Li2Na5AgO4 in C2/m by MACE-MPA-0 (machine-learned potential) => heat of formation -1.18 eV/atom
rutile-type IrO2, neutral iridium vacancy (VIr), 24-site supercell, μ_O at the O-rich limit by PBE => ΔE_f 0.40 eV
Ta3Ge2Si4 in C2, (001) slab, 6.7 Å thick film by r2SCAN+rVV10 => density of electronic states g(E) within roughly 0.2 eV on either side of the Fermi level 0.748 states/eV per atom
Sc4Y3N7 in C2/m, neutral Y vacancy (site 2 of 2), 42-atom cell by HSE06 (remark: doubtful: the moment doesn't fit the electron count, so bands are partly filled on this k-mesh) => theoretical largest E_g near the Fermi energy 1.161 eV, theoretical electronic gap between occupied and empty levels 0.000 eV, M_tot per cell 1.5 μB, largest local spin magnetic moment μ_spin 0.258 μB
NbTaLiNaO6 in R3 by PBE => m_h* (harmonic average over directions) 2.946 m_e, enthalpy of mixing ΔH_mix from the R3 end members Li2TaNbO6 and Na2TaNbO6 16.58 meV per atom
Co in Fm-3m, (001) surface, 19.1 Å film by PBEsol => specific surface energy 2.94 J m-2 [experiment: Co (Fm-3m): mean surface energy 2.282 J/m² (high temperature, near melting point)]
Mg4SeTe3 in P-4m2, arsenic-on-selenium substitution (AsSe), 1 out of 4 by SevenNet-0 (machine-learned potential) => substitutional energy 1.67 eV
SbSBr in Pnma, chlorine-on-sulfur substitution (ClS), 1 out of 8 by PET-OMat-S (machine-learned potential) (remark: doubtful: it includes the strain energy of another functional's geometry) => substitutional energy -0.09 eV
ZrGeHf4O12 in I222 by PBE => theoretical electronic band gap 4.40 eV
Pb3Y in Pm-3m, (111) slab, 8.5 Å thick film by r2SCAN => work function 3.80 eV
Al2Ga2As3Sb in R3m by PET-OMat-S (machine-learned potential) => atomic volume 25.3 Å3/atom
fcc Ni, (110) slab, 4.9 Å thick film by PBEsol => density of electronic states g(E) within roughly 0.2 eV on either side of the Fermi level 2.095 states/eV per atom, spin polarization near E_F -83.83 %, largest local spin magnetic moment μ_spin 0.727 μB
NbAlO4 in Cmmm, (010) slab, 9.9 Å thick film by optB86b-vdW => conduction band minimum below the vacuum level 5.81 eV
MoWS3Se in P3m1, neutral sulfur-on-selenium antisite defect (SSe), relative to the pure elements, supercell of 24 atoms by r2SCAN+rVV10 (remark: doubtful: it includes the strain energy of another functional's geometry) => ΔE_f -0.54 eV
β-Si3N4 in P6_3/m, (0001) slab, 4.4 Å thick film by PBE+D3(BJ) => theoretical minimum vertical band gap 1.450 eV [experiment: bulk Si3N4 (cubic spinel, Fd-3m): band gap 4.8 eV (powder, soft X-ray absorption and emission spectroscopy)]
Al3InSc2N6 in P31m by PET-OMat-S (machine-learned potential) => atomic volume 12.8 Å3/atom